| Formula | Space group | System | Functional | Remark | Electron affinity (EA) [eV] | measured |
|---|---|---|---|---|---|---|
| indium phosphide (InP) | - | (110)-oriented surface, 10.4 Å thick film | WC | - | 4.0 | electron affinity 4.4 eV ((110) face, derived from the photoelectric threshold) |
| (11-20) Sr2CN2F2 surface | No. 164 | 6.0 Å thick film | GAM | - | 1.3 | - |
| InSbSe | - | nanosheet | DFT (LDA) | doubtful | 4.2 | - |
| InGaSeTe | P3m1 | sheet, 1 layer | TASK | doubtful | 4.1 | - |
| Ca-Cd-Bi compound Ca2CdBi2 | No. 36 | (100)-oriented surface, 7.1 Å thick film | DFT-PBEsol | - | 3.8 | - |
| palladium nickel fluoride (PdNiF6) | No. 148 | (10-10)-oriented surface, 7.1 Å thick film | HSE12 | - | 7.8 | - |
| Cu2SiSe3 | Imm2 | (100) surface, 11.7 Å film | DFT-PBEsol | - | 4.7 | - |
| (11-20) BaSiF6 surface | No. 166 | 7.2 Å thick film | DFT-HSE06 | - | 1.2 | - |
| thallium indium bromide (Tl4InBr5) | No. 87 | (110)-oriented surface, 14.6 Å thick film | DFT-r2SCAN | - | 2.7 | - |
| sodium uranium iodide (Na2UI6) | No. 148 | nanosheet, layer number N = 1 | r2SCAN+SOC | - | 5.4 | - |
| Sn4GeSSe9 | No. 8 | nanosheet, 2 ML | optPBE-vdW | doubtful | 5.6 | - |
| (010) Sn2Ge3Se4Te surface | No. 8 | 6.1 Å thick film | DFT-r2SCAN | - | 4.2 | - |
| cadmium lead oxide (CdPbO3) | No. 148 | (10-11)-oriented surface, 9.3 Å thick film | DFT-HSE06 | - | 5.9 | - |
| potassium tin bromide (K2SnBr4) | No. 12 | (100)-oriented surface, 6.2 Å thick film | HSEsol | - | 2.1 | - |
| rubidium iodide (RbI3) | No. 62 | (001)-oriented surface, 14.7 Å thick film | HISS | - | 3.8 | - |
| (100) beta-TaNO surface | No. 14 | 4.9 Å thick film | DFT-HSE06 | - | 5.2 | - |